compound; space group; case; functional; remark; result; measured
vanadium molybdenum nitride (VMoN2); P6_3/mmc; neutral nitrogen-site vacancy (v_N), pure-element reservoirs, 32-atom supercell; PET-OMat-S (machine-learned potential); -; E_form 2.2 eV; -
B3 aluminum phosphide; -; (110) face, 7.8 Å slab; RPBE+D3; -; ionization potential (IP) 5.7 eV; -
Mg3Zn2O5; C2/m; (100) surface, 8.6 Å film; PBEsol; -; surface energy γ 2.7 J m-2; -
alpha-SnO; P4/nmm; sheet, 2 layers; PBEsol+D3(BJ); -; calculated lowest direct band-gap energy E_dir 2.066 eV; bulk SnO (P4/nmm): smallest direct gap = 2.27 eV
dicobalt carbide (Co2C); Pnnm; (001) face, 5.7 Å slab; RPBE; doubtful: it includes the strain energy of another functional's geometry; surface energy γ 3.1 J m-2; -
ordered Sr0.5Ca0.5F2; P4/mmm; neutral strontium-site vacancy (VSr), 48 atoms/cell; r²SCAN; -; "calculated largest gap near E_F 7.465 eV; calculated energy of the lowest unoccupied state relative to the highest occupied state 0.049 eV"; -
indium aluminum gallium arsenide (InAl4GaAs6); P3m1; -; LDA; doubtful: it includes the strain energy of another functional's geometry; alloy formation enthalpy from the P3m1 parent compounds InGa5As6 and InAl5As6 0.512 meV/atom; -
intermetallic PtAuSn8; C222; (100) face, 12.9 Å slab; r²SCAN; -; calculated energy band gap 0.0 eV; -
ZrSeTe; P-3m1; sheet, layer count 1; PBE+D2; doubtful; E_vac − E_F 4.8 eV; -
InCl; Cmcm; (001) surface, 13.4 Å film; WC; -; calculated lowest direct band-gap energy E_dir 1.744 eV; -
ordered Sc0.8In0.2N; R-3m; neutral nitrogen-site vacancy (VN) (site 2 of 3), 30 atoms/cell; PBEsol; -; "mean outward displacement of first-shell atoms from the defect site 0.101 Å; largest host-atom relaxation distance 0.102 Å"; -
AuSbTe2; R3m; -; PET-MAD-S 1.6 (machine-learned potential); -; V/N 28 Å³ per atom; -
TaNb5C2N4; Cm; -; PBE; -; E_f -0.9 eV atom⁻¹; -
hafnium indium carbide MAX phase; P6_3/mmc; -; PBEsol; -; "length of lattice vector a 3.287 Å; c 14.70 Å"; a = 3.31 Å (powder, X-ray diffraction)
alpha-SnSe; Pnma; sheet, 1 layer; HSE06@PBE; -; calculated lowest direct band-gap energy E_dir 1.429 eV; bulk SnSe (orthorhombic layered Pmcn, Pnma): smallest direct gap = 1.05 eV (300 K, polarised white-light reflection/transmission)
ordered Mg0.5Zn0.5O; P4/mmm; indium on the magnesium site (InMg), site fraction 1/8; PET-OMat-S (machine-learned potential); -; ΔE_sub 4.4 eV; -
fluorite-type cobalt disilicide; Fm-3m; (110) face, 5.6 Å slab; PBEsol; -; E_vac − E_F 5.0 eV; CoSi2 (Fm-3m): work function = 4.4 eV (approximate mid-value of reported values)
GeSb2Se4; R3m; sheet, 1 layer; rev-vdW-DF2; doubtful; electron affinity 5.0 eV; -
L10 PtFe; P4/mmm; (110) face, 7.6 Å slab; AM05; -; E_vac − E_F 4.8 eV; -
hafnium zirconium nitride (HfZr2N3); Immm; (001) face, 4.8 Å slab; PBEsol; -; electronic density of states near the Fermi level (within about 0.2 eV) 0.621 states/eV per atom; -
tungsten titanium ruthenium oxide (WTiRu2O8); Cmm2; fluorine on the oxygen site (FO) (site 1 of 4), F doping level: 12.5%; r²SCAN; doubtful: the average over energy may be far from the value at the Fermi level itself, and can even change the other way; electronic density of states near the Fermi level (within about 0.4 eV) 0.294 states/eV per atom; -
alumina (Al2O3); R3m; (11-20) face, 7.5 Å slab; PBEsol; -; electron affinity 3.5 eV; Al2O3 (amorphous): electron affinity = 3 eV
calcium cobalt phosphide (CaCo2P2); I4/mmm; -; revPBE; -; magnetic moment 0.2 μB per atom; -
intermetallic ZrTi2; P-6m2; tantalum on the zirconium site (TaZr), site fraction 1/12; PET-OMAD-S (machine-learned potential); -; ΔE_sub 0.1 eV; -